DFT results

monoclinic WMo4As4P (space group Cm), (001) in-plane biaxial strain of +2.4%
functional: PBEsol
mean atomic volume: 16.0 Å³/atom

B6As (space group R-3m)
functional: PBE
calculated Eg^dir: 2.645 eV
measured: B6As (R-3m): smallest direct gap 3.46 eV (film, room-temperature spectroscopic ellipsometry)